First-principles data

| formula | symmetry | method | volume [Å³ per atom] | experiment |
|---|---|---|---|---|
| rhombohedral NbSe7F48 | R-3, No. 148 | HSE06+D3 | 14.9 | - |
| InAsTe3 | R3m | DFT (r2SCAN) | 33.9 | - |
| CrMnB3 | Cmcm | DFT (r2SCAN) | 8.0 | - |
| orthorhombic Pt5Ni | Cmmm, No. 65 | DFT (r2SCAN) | 14.7 | - |
| antiperovskite Ca3BiN | Pm-3m | DFT (r2SCAN) | 23.3 | volume = 23.36 Å³/atom (diffraction) |
| Fe3Co3Ge2 | Pmmm | DFT (r2SCAN) | 11.6 | - |
| orthorhombic CrFeZnO4 | Imma, No. 74 | r²SCAN+U | 10.5 | - |
| hexagonal Ga3Pd2La | P6/mmm, No. 191 | DFT (r2SCAN) | 18.3 | volume = 18.29 Å³/atom (diffraction) |